First-principles data

MACE-MPA-0 (machine-learned potential) gives TiRhCu$_{2}$ (I4/mmm) a bulk modulus of 189 GPa. r²SCAN predicts that LaRuPbSi (P2$_{1}$/m) has a bulk modulus of 97 GPa. MACE-MPA-0 (machine-learned potential) predicts that TaHf$_{7}$N$_{4}$ (P3m1) has a bulk modulus of 203 GPa. PET-MAD-S 1.6 (machine-learned potential) predicts that VNbWRu$_{3}$ (P4mm) has a bulk modulus of 218 GPa. r²SCAN predicts that half-Heusler NbIrGe (F-43m) has a bulk modulus of 205 GPa. Measurements on WN (P-6m2) find a bulk modulus of 383 GPa. GGA-PBEsol gives WC-type tungsten mononitride a bulk modulus of 408 GPa. PET-OMAD-S (machine-learned potential) predicts that Sn$_{5}$S$_{2}$Te$_{3}$ (R-3m) has a bulk modulus of 50 GPa. GGA-PBEsol gives Au$_{3}$NO$_{3}$Se (R3c) a bulk modulus of 57 GPa. SevenNet-0 (machine-learned potential) gives BaBiPO$_{6}$ (P312) a bulk modulus of 86 GPa. PET-MAD-S 1.6 (machine-learned potential) predicts that L12 AgCu3 (Pm-3m) (on the lattice of PdCu3) has a bulk modulus of 153 GPa. r²SCAN predicts that K$_{2}$Li$_{2}$HfTe$_{4}$ (C2/m) has a bulk modulus of 26 GPa. EAM (force field) gives Cu2Ag (C2/m) a bulk modulus of 129 GPa. PET-OMat-S (machine-learned potential) gives Zr$_{3}$HfCN$_{3}$ (P4/mmm) a bulk modulus of 238 GPa. PET-OMat-S (machine-learned potential) predicts that Ca$_{2}$MgPd$_{4}$Ga$_{3}$ (P-4m2) has a bulk modulus of 72 GPa. r²SCAN predicts that ZrPd5Ga (P4/mmm) has a bulk modulus of 167 GPa. r2SCAN+D3(BJ) predicts that C$_{5}$Cl$_{2}$BrI$_{2}$N (P2$_{1}$/c) has a bulk modulus of 10 GPa. SevenNet-0 (machine-learned potential) predicts that CaAu$_{3}$Ni$_{2}$ (P6/mmm) (fixed BaAu$_{3}$Ni$_{2}$ cell) has a bulk modulus of 89 GPa. PET-MAD-S 1.6 (machine-learned potential) predicts that Mg$_{2}$HfZrSb$_{4}$ (P2/m) has a bulk modulus of 63 GPa. r²SCAN predicts that Co$_{4}$Ni$_{3}$ (I4/mmm) has a bulk modulus of 216 GPa. GGA-PBEsol gives Fe$_{2}$Co$_{3}$MnNi$_{2}$ (Cmmm) (remark: not the ground state) a bulk modulus of 205 GPa. r²SCAN predicts that Pt$_{6}$Cu$_{2}$Zn (Fmmm) has a bulk modulus of 229 GPa. EAM (force field) gives CoPd$_{3}$Fe$_{3}$ (R3m) a bulk modulus of 168 GPa. r²SCAN gives CaRuFeP2 (I-4m2) a bulk modulus of 97 GPa. HSE gives Nb$_{2}$GaAl$_{3}$ (R-3m) a bulk modulus of 152 GPa. r²SCAN gives Mg$_{7}$Sn (P-6m2) a bulk modulus of 43 GPa. PET-OMat-S (machine-learned potential) gives LiLuNiSn (F-43m) a bulk modulus of 86 GPa. r²SCAN gives Zr3ZnP (Cmcm) (on the lattice of Zr3SiP) a bulk modulus of 121 GPa. rVV10 predicts that C$_{4}$H$_{6}$N$_{6}$Se$_{3}$ (C2/c) has a bulk modulus of 18 GPa. optB88-vdW gives Ag$_{2}$TeI$_{6}$ (R-3) a bulk modulus of 18 GPa. PET-OMat-S (machine-learned potential) predicts that CrGeAl$_{2}$ (I4/mmm) has a bulk modulus of 105 GPa. r²SCAN gives TaHf$_{6}$ (I4/mmm) a bulk modulus of 112 GPa. GGA-PBEsol gives Ti$_{4}$NbMoNi$_{2}$ (P4/mmm) a bulk modulus of 165 GPa.